Formula	Symmetry	Case	Method	Remark	Highest zone-center phonon [cm-1]	observed
In$_4$N$_2$PSb	P3m1	-3% biaxial strain parallel to (0001)	DFT (PBEsol)	without LO-TO splitting	488	-
ScNbRu$_4$	F-43m	at the lattice parameters of ScNbCo$_4$	r2SCAN meta-GGA	without LO-TO splitting	475	-
Al$_4$PAsSb$_2$	R3m	-	SOGGA11	without LO-TO splitting	409	-
TiSe	P6$_3$/mmc	under uniaxial strain of +1% in the [0001] direction, other dimensions fixed	PET-OMAD-S (machine-learned potential)	without LO-TO splitting	276	-
Zn$_4$SeTe$_3$	I-42m	-	PET-OMAD-S (machine-learned potential)	without LO-TO splitting	202	-
SrPdO3	C2/m	-	r2SCAN meta-GGA	without LO-TO splitting	619	-
ZrAgGa2	P4/mmm	at 1.5 GPa	PET-OMAD-S (machine-learned potential)	without LO-TO splitting	222	-
Hg$_5$S$_4$Te	P3m1	-	MACE-MPA-0 (machine-learned potential)	without LO-TO splitting	253	-
Ta$_2$MoIr	P4/mmm	at the lattice parameters of Ta$_2$MoCo	DFT (PBEsol)	doubtful: differences from other cells or methods may come from unequal k-meshes, smearings or other settings; without LO-TO splitting	259	-
Cs$_2$CdCl$_2$Br$_2$	I4/mmm	-	r²SCAN+D3(BJ)-ATM	without LO-TO splitting	219	-
ZnMoO4	P2/c	-1.5% uniaxial strain along [001]	HSE06 hybrid DFT	without LO-TO splitting	919	unstrained ZnMoO4 (P2/c): highest zone-centre phonon = 878 cm⁻¹ (powder, FT-Raman)
Ga$_4$P$_2$AsSb	P-4m2	-	r2SCAN meta-GGA	without LO-TO splitting	360	-
Ti$_2$PdAl$_3$	R-3m	-	HISS	without LO-TO splitting	518	-
KAlSe$_2$	R-3m	-	r2SCAN meta-GGA	without LO-TO splitting	360	-
Zn$_2$RuGa$_3$	R-3m	-	PET-OMat-S (machine-learned potential)	without LO-TO splitting	345	-
TlGaSSe	C2/m	-	r²SCAN+rVV10	without LO-TO splitting	312	-
CrRh$_3$	Pm-3m	-	r2SCAN meta-GGA	without LO-TO splitting	228	-
Hg2Be3S3Te2	R3m	-	r2SCAN meta-GGA	without LO-TO splitting	621	-
Ga$_2$AlN$_3$	I-4m2	-	DFT (PBEsol)	without LO-TO splitting	733	-
V2Se3	R-3c	-	DFT (PBEsol)	not the ground state; doubtful; without LO-TO splitting	303	-
K$_2$Li$_4$BiSb	Pmm2	-	MACE-MPA-0 (machine-learned potential)	without LO-TO splitting	375	-
Sc6TaSbO2	Fm-3m	-	DFT (PBEsol)	without LO-TO splitting	444	-
BaGeAs2O8	C2/m	-1% biaxial strain in the (001) plane	DFT (PBEsol)	without LO-TO splitting	902	-
LaInSe$_2$	Pmn2$_1$	-	HSE06 hybrid DFT	without LO-TO splitting	202	-